We ran DFT-HSE06 on monoclinic Li2SbCO7P in P21/m, monoclinic and found that its calculated least direct gap is 5.51 eV, its calculated band gap with spin-orbit coupling is 5.44 eV and its calculated least direct gap with spin-orbit coupling is 5.44 eV.

When tetragonal PtSr2N2 in I4/mmm, tetragonal is calculated with DFT-HSE06, the calculated least direct gap is 1.41 eV.

When triclinic FeLi2Cs2O4 in P-1, triclinic is calculated with r2SCAN+U, the calculated least direct gap is 1.25 eV.

When triclinic C12H19CuN5O2S in P-1, triclinic is calculated with DFT-HSE06, the calculated least direct gap is 2.98 eV.

When AlGeP in P3m1 is calculated with DFT-HSE06, the calculated least direct gap is 1.77 eV and the calculated band gap with spin-orbit coupling is 1.21 eV.

We ran DFT-HSE06 on orthorhombic NiSbO4 in Imma, orthorhombic and found that its calculated least direct gap is 2.65 eV and its calculated band gap with spin-orbit coupling is 2.31 eV.

We ran DFT-HSE06 on Cd2PaNpO8 in Cmmm and found that its calculated least direct gap is 2.57 eV, its calculated band gap with spin-orbit coupling is 2.26 eV and its calculated least direct gap with spin-orbit coupling is 2.30 eV.

We ran DFT-HSE06 on Cs2CeCo2O6 in R-3m and found that its calculated least direct gap is 3.33 eV.

We ran DFT-HSE06 on rhombohedral Sc3O3Se in R-3, rhombohedral and found that its calculated least direct gap is 1.38 eV and its calculated band gap with spin-orbit coupling is 0.70 eV.

When RbTlCu2Br4 in I222 is calculated with DFT-HSE06, the calculated least direct gap is 4.01 eV, the calculated band gap with spin-orbit coupling is 3.25 eV and the calculated least direct gap with spin-orbit coupling is 3.25 eV.

We ran DFT-HSE06 on triclinic C16H16F3NO4 in P-1, triclinic and found that its calculated least direct gap is 3.62 eV and its calculated band gap with spin-orbit coupling is 3.60 eV.

When orthorhombic C5H9O4PS in Pna21, orthorhombic is calculated with r2SCAN+rVV10, the calculated least direct gap is 5.88 eV.

We ran DFT-HSE06 on orthorhombic Sm2BaTe4 in Pnma, orthorhombic (remark: 4f levels left out) and found that its calculated least direct gap is 1.34 eV, its calculated band gap with spin-orbit coupling is 1.13 eV and its calculated least direct gap with spin-orbit coupling is 1.13 eV.

We ran DFT-HSE06 on RbFeBr4 in P21/m and found that its calculated least direct gap is 3.15 eV.

When orthorhombic FeCa2N2 in Pnma, orthorhombic is calculated with DFT-HSE06, the calculated least direct gap is 1.86 eV.

When monoclinic Mo2ZrO8 in C2/m, monoclinic is calculated with GW (G0W0@r2SCAN), the calculated least direct gap is 5.05 eV, the quasiparticle weight at valence top is 0.74, the quasiparticle weight at conduction bottom is 0.79, the calculated band gap with spin-orbit coupling is 4.85 eV and the calculated least direct gap with spin-orbit coupling is 5.03 eV.

When monoclinic CrBaRbS4 in P21/m, monoclinic is calculated with DFT-HSE06, the calculated least direct gap is 1.00 eV.

When GdNbO4 in P2/c is calculated with DFT-HSE06, the calculated least direct gap is 5.29 eV. In the lab, GdNbO4 (monoclinic fergusonite, C2/c) shows a band gap of 4.93 eV (powder, UV-vis diffuse reflectance).

When RbLiCu2Cl4 in I222 is calculated with DFT-HSE06, the calculated least direct gap is 4.67 eV and the calculated band gap with spin-orbit coupling is 3.72 eV.

We ran DFT-HSE06 on triclinic C15H12F3N3 in P-1, triclinic and found that its calculated least direct gap is 3.17 eV and its calculated band gap with spin-orbit coupling is 3.16 eV.

We ran DFT-HSE06 on monoclinic Al2MgBa2Sb4 in C2/m, monoclinic and found that its calculated least direct gap is 0.63 eV, its calculated band gap with spin-orbit coupling is 0.27 eV and its calculated least direct gap with spin-orbit coupling is 0.55 eV.

We ran DFT-HSE06 on monoclinic C7H5Cl3O in P21/c, monoclinic and found that its calculated least direct gap is 4.95 eV and its calculated band gap with spin-orbit coupling is 4.94 eV.

When monoclinic YBrCl2 in C2/m, monoclinic is calculated with r2SCAN+rVV10, the calculated least direct gap is 4.73 eV.

When C7H5N in Pc is calculated with DFT-HSE06, the calculated least direct gap is 4.59 eV and the calculated band gap with spin-orbit coupling is 4.45 eV.

We ran DFT-r2SCAN on Cs3NbF8 in P63mc and found that its calculated least direct gap is 3.79 eV.

When Cu3NbTe2S2 in Cmm2 is calculated with DFT-HSE06, the calculated least direct gap is 2.20 eV, the calculated band gap with spin-orbit coupling is 1.63 eV and the calculated least direct gap with spin-orbit coupling is 2.19 eV.

We ran DFT-HSE06 on monoclinic DySCl in P21/c, monoclinic (remark: 4f levels left out) and found that its calculated least direct gap is 3.86 eV.

When tetragonal Ga2CoSe4 in I-4, tetragonal is calculated with DFT-HSE06, the calculated least direct gap is 2.73 eV.

We ran DFT-HSE06 on tetragonal InLaLi2O4 in I-42m, tetragonal and found that its calculated least direct gap is 4.72 eV and its calculated band gap with spin-orbit coupling is 4.62 eV.

When orthorhombic RhMn2S4 in Imma, orthorhombic is calculated with DFT-HSE06, the calculated least direct gap is 0.57 eV.

We ran DFT-HSE06 on Li2PbOsCl8 in P-1 and found that its calculated least direct gap is 1.47 eV.

When hexagonal GeSb2Te4 in R-3m, rhombohedral is calculated with GW (G0W0@r2SCAN), the calculated least direct gap is 0.57 eV, the quasiparticle weight at valence top is 0.76 and the quasiparticle weight at conduction bottom is 0.76.